Calculated properties

- MgV2O5 (space group Cmcm, orthorhombic): DFT-r2SCAN average volume per atom 13 Å^3/atom
- Sc3SnB (space group Pm-3m, cubic): DFT-PBEsol average volume per atom 19 Å^3/atom [experimental value: volume = 19.10 Å³/atom (diffraction)]
- Ge2Te3 (space group R-3m): optB86b-vdW average volume per atom 27 Å^3/atom
- SrCa2F6 (space group I4/mmm, tetragonal): a hybrid's calculation of manganese's light (HSE06 ΔSCF on r2SCAN+U's structure, scaled to measurement) Mn²⁺ emission energy 2.404 eV
- MnFe3Si8 (space group P4/mmm, tetragonal): DFT-r2SCAN average volume per atom 12 Å^3/atom
- ReFeSi (space group P3m1, trigonal): DFT-r2SCAN density 11.95 g cm⁻³, energy relative to competing phases 136 meV per atom, E_coh 5.69 eV per atom, Fermi-level density of states 0.51 per eV per atom
- CuAsO4 (space group C2/c, monoclinic): DFT-PBEsol calculated Eg^dir 0.98 eV
- CdAl2Se4 (space group Fd-3m): r2SCAN+rVV10 G 29 GPa, Young's modulus 76 GPa
- Y2TiN3 (space group I4/mmm, tetragonal): DFT-r2SCAN calculated band gap Eg 0.0 eV
- InSiS3 (space group P-31m): DFT-HSE06 calculated Eg^dir 2.86 eV, bandgap calculated with spin–orbit coupling (SOC) 2.01 eV
- Ag2CdSiSe2S2 (space group Pc): DFT-HSE06 average volume per atom 24 Å^3/atom
- HeTa54 (space group P-4m2, tetragonal), non-spin-polarized: DFT-r2SCAN average volume per atom 18 Å^3/atom
- Sc2Zr3N4 (space group P-3m1, trigonal): DFT-PBEsol average volume per atom 13 Å^3/atom
- Ca3Sn2O7 (space group Cmc21): r2SCAN, with faces that a learned potential relaxed and DFT didn't energy of formation of a 5 nm nanocrystal based on surface slabs optimised with an ML potential instead of DFT -2.462 eV per atom
- MgInCrO4 (space group Imma, orthorhombic): r2SCANh calculated band gap Eg 3.9 eV
- Zr2Ru (space group P4/mmm): DFT-r2SCAN elongation of the Wulff shape 1, flatness of the equilibrium crystal shape 1.13, area fraction of the dominant facet family in the Wulff shape 41 %, area-averaged γ of the equilibrium crystal shape (ECS) 1.893 J/m^2, nanoparticle formation energy (size 5 nm) -0.168 eV per atom, degree of sphericity of the equilibrium crystal habit 0.94
- Zn2Si2As3P (space group C2): DFT-HSE06 calculated band gap Eg 1.8 eV
- La8OsV7O32 (space group P1, triclinic): DFT-HSE06 average volume per atom 14 Å^3/atom
- InGa2AlO6 (space group Cm, monoclinic): DFT-r2SCAN energy of the next band above the CBM at the same k-point, relative to the CBM 3.41 eV, minimum splitting between the top two valence bands near the VBM 0.18 eV, smallest principal effective mass of holes 3.35 m0, mh* along the heaviest direction 3.42 m0, splitting between the spin-up and spin-down valence band maxima 0.00 eV, energy separation between the highest and second-highest valence bands at the VBM k-point 0.35 eV
- Y4CdS2 (space group Cmcm): DFT-PBEsol average volume per atom 24 Å^3/atom
- NaPd3S4 (211) surface (space group Pm-3n, cubic): DFT-r2SCAN surface energy 0.6 J/m^2
- PbC2O4 (space group C2/c, monoclinic): DFT-r2SCAN ε_elec from r2SCAN 3.48
- V2InN (space group P6_3/mmc, hexagonal): DFT-PBEsol G 91 GPa, Young's modulus 233 GPa
- Tc2N (0001) surface (space group P6_3/mmc, hexagonal): DFT-r2SCAN surface energy 1.6 J/m^2
- BaAgTe2 (113) surface (space group P4/nmm, tetragonal): DFT-r2SCAN (remark: perhaps lowered by a distortion) surface energy 0.4 J/m^2
- Mo12GeSi3 (001) surface (space group Pmmm, orthorhombic): DFT-r2SCAN r2SCAN E_ads(NH3, molecular) -1.01 eV
- Ta54N (space group P4/mmm, tetragonal), non-spin-polarized: DFT-r2SCAN density 16.56 g cm⁻³, E_coh 7.95 eV per atom, Fermi-level density of states 1.139 per eV per atom
- CuGe3S8F48 (space group C2/m, monoclinic): r2SCAN+rVV10 bulk modulus B0 19 GPa
- FeSn4 (space group P4/mmm), no spin: DFT-r2SCAN density 7.78 g cm⁻³, E_coh 3.32 eV per atom, Fermi-level density of states 0.439 per eV per atom
- PaTc2Sn (space group Fm-3m, cubic): DFT-r2SCAN total magnetic moment per atom 0.0 μB/atom
- BiInTe3 (space group P2_1/m, monoclinic), interstitial O atom (O_i): r2SCAN+rVV10, against HSE06's band edges acceptor ionization energy 0.42 eV, distance of the deepest charge transition level from the closer band edge 0.28 eV
- AgZnGaS3 (011) surface (space group C222_1, orthorhombic): DFT-r2SCAN surface energy 0.5 J/m^2